hexagonal Mg4NiCu [No. 180] / GGA-PBE / average volume per atom: 17.6 Å^3/atom
Sr2HfRuO6 [I4/m] / GGA-PBEsol (remark: doubtful: it includes the strain energy of another functional's geometry) / formation energy: -2.68 eV atom⁻¹
tetragonal Sr2ZrRuO6 [No. 123] / rSCAN (remark: not the ground state) / density of states within about 0.2 eV of the Fermi energy: 0.200 states/eV per atom / spin polarisation of the electronic states near the Fermi level: -90.10 % / maximum site-projected spin moment: 1.470 Bohr magnetons
orthorhombic MnFe4Co3 [No. 35], (001) in-plane biaxial strain of +0.75% / MACE-MPA-0 (machine-learned potential) / average volume per atom: 11.7 Å^3/atom
PbCd5S3Se3 [Cm] / r2SCAN meta-GGA / formation energy: -0.70 eV atom⁻¹
tetragonal KNbO3 [No. 99] / GGA-PBEsol (remark: without LO-TO splitting) / maximum zone-center phonon frequency (no LO-TO splitting): 587 cm-1; vs measured: KNbO3 (orthorhombic perovskite, Amm2): highest zone-centre phonon = 600 cm⁻¹ (ceramic, 300 K, Raman)
monoclinic Cu6Al5 [No. 15] / EAM (force field) (remark: without LO-TO splitting) / maximum zone-center phonon frequency (no LO-TO splitting): 372 cm-1
B2 RuAl [No. 221], +2% [111] uniaxial strain, lateral dimensions fixed / GGA-PBE / density of states within about 0.2 eV of the Fermi energy: 0.836 states/eV per atom / average Fermi velocity: 5.311 10⁵ m/s / strain energy E_s: 5.735 meV per atom / uniaxial stress (tension positive): 6.771 GPa